Simulation summary

[DFT (r2SCAN)] hafnium titanium nitride (Hf3Ti3N5) (space group Cm, No. 8), (131) face: surface energy = 1.61 J/m2
[r²SCAN+rVV10] TlNb8P4Se8 (space group P-6m2, No. 187): computed band gap = 0.00 eV
[HSE06 with spin-orbit coupling where it matters, at 300 K] strontium carbide (SrC2) (space group P4_2/mmc, No. 131): density-of-states mass of the electrons in HSE06 = 0.48 mₑ
[r²SCAN+rVV10] yellow-phase RbSnI3: volume = 43.0 Å³/atom [experimental value: volume = 41.84 Å³/atom (diffraction)]